Q: What does r²SCAN give for scandium aluminate [No. 8] (remark: doubtful: it includes the strain energy of another functional's geometry)?
A: The formation energy from the elements is -3.45 eV per atom.

Task: estimate the MACE-MPA-0 (machine-learned potential) result for AlBAs2 [No. 156] (remark: doubtful: it includes the strain energy of another functional's geometry).
Answer: formation energy from the elements 0.20 eV per atom

Task: estimate the PET-OMat-S (machine-learned potential) result for Pt3Pd5Si8 [No. 8].
Answer: lowest q = 0 optical phonon frequency ν_opt (minus sign if imaginary) 54.05 cm-1

Task: estimate the PBEsol result for Mn2Fe2PtNi3 [No. 38] (ε_[100] = +1%, uniaxial).
Answer: V/N 11.9 Å³/atom

As measured, GaF3 (R-3c) has a band gap of 9.8 eV.
Q: What does LDA give for GaF3 [R-3c]?
A: The calculated E_gap is 4.74 eV.

Task: estimate the SevenNet-l3i5 (machine-learned potential) result for RuNiSi2 [No. 4].
Answer: lowest q = 0 optical phonon frequency ν_opt (minus sign if imaginary) 106.2 cm-1

Task: estimate the PBE result for Ba3TiO5 [No. 140].
Answer: V/N 18.3 Å³/atom

Q: What does PW91 give for CoPt2Si6 [No. 139] (constrained to the CoNi2Si6 lattice)?
A: The N(E) within ~0.2 eV of E_F is 0.128 states/eV per atom.

Experimentally, unstrained V2O5 (Pmmn) has a smallest direct gap of 2.3 eV (powder, diffuse reflectance).
Task: estimate the PBE+D3(BJ) result for vanadium(V) oxide [No. 2] (+1% (100) biaxial strain).
Answer: calculated lowest direct bandgap 1.828 eV

In experiments on unstrained SiO2 (P42/mnm), the optical gap is 8.75 eV (single crystal, 290 K, optical absorption threshold).
Task: estimate the PBE result for high quartz (silicon dioxide) (-1.5% (10-10) biaxial strain).
Answer: calculated lowest direct bandgap 5.818 eV

Q: What does SevenNet-0 (machine-learned potential) give for Sr2ZrTiO6 [No. 123]?
A: The V/N is 13.6 Å³/atom.

Task: estimate the GFN1-xTB (tight binding) result for GeSi3 [No. 115].
Answer: lowest q = 0 optical phonon frequency ν_opt (minus sign if imaginary) 100.4 cm-1

Task: estimate the PBE result for CoNiO2 [No. 10] (-2% (010) biaxial strain).
Answer: magnetic moment per atom 0.00 μB/atom

Task: estimate the r2SCAN+rVV10 result for Ti2Se2STe [No. 156] (at p = 8 GPa).
Answer: Fermi-level density of states 0.602 states/eV per atom

Q: What does r2SCAN0 give for RbZn2AsS [No. 119]?
A: The calculated E_gap is 1.76 eV.

Task: estimate the HSE06@PBE result for HfWO5 [No. 107].
Answer: calculated lowest direct bandgap 3.297 eV

Q: What does r²SCAN give for GaAlAs2 [No. 156] (+3.6% biaxial strain parallel to (0001), zero out-of-plane strain)?
A: The electron effective mass m* is 0.12 m_e.

Task: estimate the r²SCAN result for a freestanding sheet of TiSSe (in-plane uniaxial ε = -1.2%, ⊥ shortest lattice translation).
Answer: a-axis lattice constant 3.495 Å, unit-cell edge length b 5.974 Å, avg. NN distance r_NN 2.455 Å, vertical distance between the top and bottom atoms 3.117 Å, shortest Se nearest-neighbour distance 2.545 Å and longest Se–neighbour distance in the first coordination sphere 2.570 Å

Task: estimate the PBEsol result for Ca4PSbO [No. 107] (-0.8% (001) biaxial strain).
Answer: (001) out-of-plane strain 0.477 %

In experiments on MnAs (P63/mmc), the saturation moment per atom is 1.7 μB (NiAs type, extrapolated to 0 K, magnetization).
Task: estimate the LDA result for manganese arsenide [No. 194].
Answer: magnetic moment per atom 1.12 μB/atom

Q: What does PBEsol give for tungsten disilicide [No. 225]?
A: The N(E) within ~0.2 eV of E_F is 0.826 states/eV per atom.

Experimentally, Rh (Fm-3m) has a volume of 13.75 Å³/atom (diffraction).
Task: estimate the PBEsol result for rhodium metal [No. 225].
Answer: V/N 13.5 Å³/atom

Q: What does PET-OMat-S (machine-learned potential) give for Ge3Si5C5Sn3 [No. 160] (+1.5% (0001) biaxial strain)?
A: The E_strain is 4.580 meV/atom and the ⟨σ_∥⟩ (tension positive) is 2.876 GPa.

Q: What does r²SCAN give for Ba2CoNiSe4 [No. 99] (constrained to the Ba2CoNiS4 lattice)?
A: The N(E) within ~0.2 eV of E_F is 0.514 states/eV per atom.